Simulation summary

Compound & Space group & Method & Remark & Formation energy [eV per atom] & experiment \\
\hline
Pd$_{5}$PtGeSi$_{2}$ & Amm2, orthorhombic & DFT-PBEsol & - & -0.7 & - \\
CGe$_{2}$Si$_{2}$ & R3m, rhombohedral & PET-OMAD-S (machine-learned potential) & - & 0.4 & - \\
Cd$_{6}$MgSe$_{6}$Te & R3m, rhombohedral & DFT (LDA) & - & -0.6 & - \\
BaNbCuAs2 & I-4m2 & DFT-r2SCAN & - & -0.8 & - \\
HfAl2Mn3 & P4/mmm & rMS-RPBEl & - & -0.2 & - \\
In$_{5}$B$_{2}$PSb$_{6}$ & R3m, rhombohedral & BEEF-vdW & doubtful: it includes the strain energy of another functional's geometry & 0.2 & - \\
Sr$_{2}$GeS$_{4}$ & P2$_{1}$/m, monoclinic & DFT (LDA) & - & -1.6 & - \\
AlZn$_{4}$Sc & F$\bar{4}$3m, cubic & DFT-PBEsol & - & -0.1 & - \\
Ga$_{2}$MgO$_{4}$ & Cmcm, orthorhombic & DFT (LDA) & doubtful: it includes the strain energy of another functional's geometry & -2.4 & - \\
half-Heusler IrNbGe & F$\bar{4}$3m, cubic & DFT-HSE06 & - & -0.8 & - \\
ZnGaSbTe & R3m & rev-vdW-DF2 & doubtful: it includes the strain energy of another functional's geometry & -0.3 & - \\
ordered PbGe$_{0.25}$Sn$_{0.75}$ & Amm2, orthorhombic & DFT (LDA) & - & 0.1 & - \\
AlInZnSe$_{3}$Te & P1, triclinic & DFT-PBEsol & - & -0.6 & - \\
La$_{2}$O$_{2}$S & Pnnm, orthorhombic & OFR2 & - & -3.3 & La2O2S (P-3m1): formation enthalpy = -1724 kJ/mol (powder, average of compiled experimental values) \\
Cd$_{2}$Sn$_{2}$SeTe$_{3}$ & Pm, monoclinic & SevenNet-0 (machine-learned potential) & - & -0.4 & - \\
Al$_{2}$Re$_{3}$Si$_{4}$ & C2, monoclinic & DFT-PBEsol & - & -0.4 & - \\